We ran DFT (LDA) on tetragonal Ni5Fe2Cr (I4/mmm) (ε_biax = -3% in the (001) plane) (remark: doubtful) and found that its magnetic moment is 0.61 μB per atom. When trigonal PtMn3Fe2 (P-3m1) (under biaxial strain of -3.6% in the (0001) plane, other dimensions fixed) is calculated with DFT-PBEsol, the magnetic moment is 1.77 μB per atom. When tetragonal MoGd2O2 (I4/mmm) (uniaxial strain ε = -1% along [001]) is calculated with DFT-HSE06, the magnetic moment is 3.60 μB per atom. We ran r2SCAN+D3(BJ) on Cu2CrCl6 (R3) (remark: doubtful) and found that its magnetic moment is 0.44 μB per atom. We ran DFT-r2SCAN on tetragonal Ag3TiHf (P4mm) and found that its magnetic moment is 0.10 μB per atom. We ran DFT-r2SCAN on tetragonal Fe2MnSi (P4/mmm) and found that its magnetic moment is 1.79 μB per atom. As measured, Fe2MnSi (Fm-3m) has a saturation moment per atom of 0.4625 μB (2 K, spontaneous magnetization). We ran DFT-PBEsol on Fe8Ag (I4/mmm) (-3.6% biaxial strain in the (001) plane) and found that its magnetic moment is 2.16 μB per atom. We ran DFT (LDA) on cubic AlFe2Re (F-43m) and found that its magnetic moment is 0.63 μB per atom.